First-principles data

orthorhombic Mn1 P2 V1 (010) (space group Pmn2<sub>1</sub>), 5.3 Å film by GGA-PBE (remark: doubtful) => workfunction 4.70 eV
triclinic scandium tantalate (ScTaO<sub>4</sub>) (space group P-1) by MACE-MPA-0 (machine-learned potential) => E<sub>f</sub> -3.34 eV per atom
orthorhombic ordered ZnS<sub>0.6</sub>Se<sub>0.2</sub>Te<sub>0.2</sub> (space group Imm2) by Stillinger-Weber (force field) => cell volume per atom 22.3 A^3/atom
ZnBr2, sheet by r²SCAN => lattice parameter along the a axis 3.752 Å, average distance from each atom to its closest neighbor 2.621 Å, thickness t measured between outermost atomic centres 2.951 Å, mean separation ⟨d⟩ between zinc and its 6 closest neighbors 2.621 Å
chalcopyrite ZnGeAs2 (space group I-42d) by GGA-PBE => cell volume per atom 23.5 A^3/atom; vs observed: volume 22.40 Å³/atom (diffraction)
rhombohedral ordered CdS<sub>0.25</sub>Se<sub>0.25</sub>Te<sub>0.5</sub> (space group R3m), Cd<sub>i</sub><sup>×</sup>, 32-atom cell, from the pure elements by PET-OMat-S (machine-learned potential) => E<sub>form</sub> 1.53 eV
tetragonal Hg2 Sr3 (space group P4/mbm) by MACE-MPA-0 (machine-learned potential) => cell volume per atom 36.7 A^3/atom
orthorhombic ordered Ga<sub>0.8</sub>Al<sub>0.2</sub>P (space group Imm2) by GGA-PBE (remark: doubtful) => average electron effective mass 0.34 m0
tetragonal Al2 Bi1 La1 O6 (100) (space group I-42m), 8.1 Å film by LDA (remark: doubtful: it includes the strain energy of another functional's geometry) => specific surface energy 1.53 J/m2
cubic thallium iodide, V<sub>I</sub><sup>×</sup>, 32-atom cell, I-rich by GGA-PBEsol => E<sub>form</sub> 2.16 eV
trigonal Mg1 O3 Zn2 (11-20) (space group P3m1), 8.0 Å film by rigid-ion Morse (force field) => specific surface energy 1.28 J/m2
In5P2Sb3 (space group Imm2), (100) surface, 4.4 Å film by r²SCAN => calculated energy band gap 1.64 eV
ferroelectric lithium tantalate (space group R3c) by GGA-PBE => cell volume per atom 10.8 A^3/atom; vs observed: volume 10.57 Å³/atom (293 K, diffraction)
In3Al2AsSb4 (space group R3m) by PET-OMat-S (machine-learned potential) => shear modulus (VRH average) 21.35 GPa, polycrystalline Young's modulus (Hill) 54.84 GPa, elastic tensor component C<sub>11</sub> 73.62 GPa, elastic tensor component C<sub>12</sub> 28.87 GPa, elastic tensor component C<sub>13</sub> 23.10 GPa, elastic tensor component C<sub>33</sub> 84.06 GPa
tetragonal tin antimonide (SnSb) (space group I-4m2), (100) facet, 11.9 Å film by GGA-PBEsol (remark: doubtful: the k-mesh, or the interpolation on it, may be too coarse) => mean density of states in a window of roughly ±0.2 eV centred on E<sub>F</sub> 0.575 states/eV per atom
trigonal ordered In<sub>0.25</sub>Ga<sub>0.75</sub>Te<sub>0.5</sub>Se<sub>0.5</sub> (space group P3m1), Sn<sub>Ga</sub> (next to 1 Ga and 3 Se), 1 in 12 by PET-OMat-S+D3(BJ) (machine-learned potential) => substitution energy E<sub>sub</sub> 0.75 eV
trigonal ordered Cd<sub>0.5</sub>Hg<sub>0.5</sub>S<sub>0.5</sub>Se<sub>0.5</sub> (11-20) (space group P3m1), 6.5 Å film by GGA-PBEsol (remark: doubtful: it includes the strain energy of another functional's geometry) => specific surface energy 0.27 J/m2
tetragonal strontium lanthanum gallate (SrLaGaO<sub>4</sub>) (space group I4mm), (100) facet, 9.6 Å film by GGA-PBE => E<sub>vac</sub> − E<sub>VBM</sub> 4.22 eV
monoclinic As1 Li1 Se2 (space group C2/m), P<sub>As</sub>, 1 in 8 by r²SCAN => substitution energy E<sub>sub</sub> 0.23 eV
rhombohedral C1 N1 Nb1 Ta1 (11-20) (space group R3m), 6.3 Å film by PET-OMat-S (machine-learned potential) => specific surface energy 2.48 J/m2
hexagonal molybdenum mononitride (MoN) (space group P6<sub>3</sub>/mmc), (11-20) facet, 5.7 Å film by GGA-PBE => average distance from each atom to its closest neighbor 2.081 Å, distance between the top and bottom atomic planes of the slab 4.119 Å, shortest interatomic distance 2.069 Å
ThCr2Si2-type BaPd2As2 (space group I4/mmm), (100) surface, 6.8 Å film by r²SCAN => workfunction 3.75 eV
monoclinic H1 Ta1 V1 (space group Cm) by GGA-PBEsol => lowest q = 0 optical phonon frequency ν<sub>opt</sub> (minus sign if imaginary) 185.3 1/cm
monoclinic ordered In<sub>0.75</sub>Ga<sub>0.25</sub>Se (space group Cm), isolated sheet, 2 layers by r2SCAN+D3(BJ) (remark: doubtful) => EA 4.32 eV
ThS (space group Fm-3m), (110) surface, 8.0 Å film by LDA (remark: doubtful) => mean density of states in a window of roughly ±0.2 eV centred on E<sub>F</sub> 1.249 states/eV per atom
beta-tin silicon (110), 6.8 Å film by GGA-PBE => average distance from each atom to its closest neighbor 2.443 Å, distance between the top and bottom atomic planes of the slab 5.077 Å, shortest interatomic distance 2.443 Å
trigonal Bi1 Nb2 S4 Sb1 (space group P-3m1), P<sub>S</sub> (site 2 of 2), 1 in 16 by GGA-PBE (remark: doubtful) => mean density of states in a window of roughly ±0.4 eV centred on E<sub>F</sub> 0.306 states/eV per atom
ZrCoH3 (space group Cmcm), (100) surface, 5.3 Å film by LDA => mean density of states in a window of roughly ±0.2 eV centred on E<sub>F</sub> 0.505 states/eV per atom, spin polarization ratio near the Fermi energy -24.47 %, maximum spin magnetic moment on a single atom 0.733 Bohr magnetons
tetragonal Ba1 Ni2 P2 (100) (space group I4/mmm), 7.9 Å film by vdW-DF-C09 => workfunction 3.49 eV
tetragonal Nb1 W2 (001) (space group I4/mmm), 14.5 Å film by GGA-PBEsol => mean density of states in a window of roughly ±0.2 eV centred on E<sub>F</sub> 1.182 states/eV per atom
tetragonal ordered ZnS<sub>0.8</sub>Te<sub>0.2</sub> (100) (space group I-4m2), 7.8 Å film by r²SCAN => calculated min. direct gap 1.884 eV
orthorhombic C1 Ge2 Si2 Sn1 (100) (space group Imm2), 7.2 Å film by GGA-PBEsol => average distance from each atom to its closest neighbor 2.183 Å, distance between the top and bottom atomic planes of the slab 6.436 Å, shortest interatomic distance 1.826 Å